DFT results

PBEsol run on Hf3Nb5C5N3 in Amm2, No. 38 (remark: doubtful: it includes the strain energy of another functional's geometry) finished: enthalpy of formation = -1.09 eV atom⁻¹
LDA run on nickel (Ni) finished: net magnetic moment μ = 0.60 μB/atom; vs experiment: saturation moment per atom = 0.6 μB (fcc)
PBE+D3(BJ) run on LaZnSbO in P4/nmm, neutral Sb vacancy, 32-atom cell finished: calculated occupied-unoccupied gap = 0.000 eV
RPBE run on Al2NP in R3m, (11-20) surface, 3.4 Å film finished: surface energy γ = 0.40 J/m2
HSE06@PBE run on Cd2ZnTe3 (cadmium zinc telluride) in Imm2, No. 44, (100) surface, 6.7 Å film finished: conduction band minimum below the vacuum level = 3.42 eV
SevenNet-l3i5+D3(BJ) (machine-learned potential) run on ScInGaN3 (scandium indium gallium nitride) in Imm2, No. 44, neutral native N interstitial (N_i), under -2.4% of biaxial strain in the (001) plane ({001} on the underlying tetragonal axes), 30-atom cell, from the pure elements (remark: doubtful) finished: ΔE_f = 1.36 eV
PBE run on AlPb5S2Se2Te2 in Cm, far pair finished: calculated largest eigenvalue gap in the neighborhood of the Fermi level = 0.735 eV, calculated occupied-unoccupied gap = 0.000 eV
PBE run on intermetallic TiTa2NbAl12 in Pmmm, No. 47, neutral Ta on the Al site (Ta_Al) (site 6 of 6), 32-atom cell, from the pure elements finished: ΔE_f = 1.49 eV
PBEsol run on ordered Al0.5In0.5N in P4/mmm, No. 123 finished: calculated E_g = 1.25 eV; vs experiment: Al0.5In0.5N (alloy, wurtzite, P63mc): optical gap = 2.56 eV (film, sputtered on sapphire, degenerate n-type 10^20-10^21 cm-3, Burstein-Moss shifted)
r2SCAN run on Ni3Sn2Sb2 (nickel tin antimonide) in C2/m, No. 12, (001) surface, 10.1 Å film finished: electronic density of states near the Fermi level (within about 0.2 eV) = 0.497 states/eV per atom
r2SCAN run on intermetallic PtAu (11-20) surface in P-6m2, No. 187, 12.5 Å film finished: electronic density of states near the Fermi level (within about 0.2 eV) = 0.549 states/eV per atom
PBEsol+D3 run on beta-gallium selenide in P6_3/mmc, No. 194, Si replacing Ga (Si_Ga), 1 in 16 (remark: doubtful) finished: calculated largest eigenvalue gap in the neighborhood of the Fermi level = 0.560 eV; vs experiment: undoped GaSe (P63/mmc): band gap = 2.0 eV
AM05 run on ordered Mo0.5W0.5FeGa2Ge2 in I-42m, No. 121 finished: net magnetic moment μ = 0.39 μB/atom
PBEsol run on hafnium oxide (HfO2) in P4_2/nmc, No. 137, (100) surface, 5.3 Å film finished: average nearest-neighbour interatomic distance = 2.064 Å, slab thickness between the outermost nuclei = 3.694 Å, shortest interatomic distance d_min = 2.026 Å
PBE run on Ga2AlAs3 in Imm2, neutral Al-on-Ga antisite, 30-atom cell, from the pure elements finished: ΔE_f = -0.27 eV
PET-OMat-S (machine-learned potential) run on ordered PtGe0.5Si0.5 (100) surface in Pmn2_1, No. 31, 5.4 Å film finished: surface energy γ = 1.18 J/m2
LDA run on CoNiSi4 in R-3m (remark: doubtful: it includes the strain energy of another functional's geometry) finished: enthalpy of formation = -0.48 eV atom⁻¹
PBEsol run on lithium tellurate (Li2TeO4) in Cmcm, No. 63 finished: enthalpy of formation = -1.47 eV atom⁻¹
r2SCAN run on PtSTe in P-3m1, No. 164, neutral S on the Te site (S_Te), 24-atom cell, from the pure elements (remark: doubtful: it includes the strain energy of another functional's geometry) finished: ΔE_f = -0.24 eV
LDA run on ordered Mg0.5Cd0.25Zn0.25O (11-20) surface in P3m1, No. 156, 4.9 Å film finished: valence band maximum below the vacuum level = 5.93 eV
PBE run on WZ indium phosphide (10-10) surface, 7.3 Å film finished: surface energy γ = 0.49 J/m2; vs experiment: InP (F-43m): surface energy = 0.86 J/m² (single crystal, (110) face, indentation bend fracture)
PBEsol run on intermetallic PdAuSn2 (11-20) surface in P-3m1, No. 164, 4.2 Å film (remark: doubtful) finished: electronic density of states near the Fermi level (within about 0.2 eV) = 0.355 states/eV per atom
PBEsol run on ordered CdS0.75Te0.25 in P3m1, No. 156, Sb replacing S (Sb_S) (site 2 of 3), 1 in 12 finished: substitutional energy = 2.09 eV
MACE-MPA-0 (machine-learned potential) run on monoclinic indium germanate (110) surface, 10.6 Å film finished: surface energy γ = 0.73 J/m2